First-principles data

In experiments on SbF3 (Ama2), the volume is 16.76 Å³/atom (diffraction).
Q: What does LDA give for orthorhombic SbF₃ (antimony trifluoride) [Cmcm] (remark: doubtful: it relaxed to a cell whose proportions differ from the given one's by over 8%)?
A: The V/N is 13.1 A^3/atom.

Task: estimate the r2SCAN result for orthorhombic MoTa₂ [Cmcm].
Answer: V/N 17.1 A^3/atom

Task: estimate the r²SCAN+rVV10 result for Zr2ZnN [C2/m].
Answer: V/N 15.9 A^3/atom

Q: What does PBEsol give for cubic PtNiGe [F4̄3m]?
A: The V/N is 14.8 A^3/atom.

Q: What does GFN1-xTB (tight binding) give for Si2CGe [Pmn21]?
A: The V/N is 16.3 A^3/atom.

In experiments on BaN2 (C2/c), the volume is 18.37 Å³/atom (295 K, diffraction).
Q: What does PBEsol give for tetragonal BaN₂ (barium pernitride) [I4/mmm]?
A: The V/N is 17.8 A^3/atom.

Q: What does PBEsol give for RbZnAlBr6 [P312]?
A: The V/N is 32.2 A^3/atom.

Task: estimate the GFN1-xTB (tight binding) result for trigonal GeSi₂ [P3̄m1] (+0.5% biaxial strain in the (0001) plane).
Answer: V/N 22.9 A^3/atom

Q: What does HSE06 give for cubic BiZnCu [F4̄3m]?
A: The V/N is 20.5 A^3/atom.

Task: estimate the r2SCAN result for rhombohedral Pb₃Mg₂ [R3̄m].
Answer: V/N 27.3 A^3/atom

Q: What does PET-OMAD-S (machine-learned potential) give for monoclinic Bi₃ScLu₅Te₃ [Cm]?
A: The V/N is 27.7 A^3/atom.

Task: estimate the HSE06 result for cubic AlGaCu [F4̄3m].
Answer: V/N 15.9 A^3/atom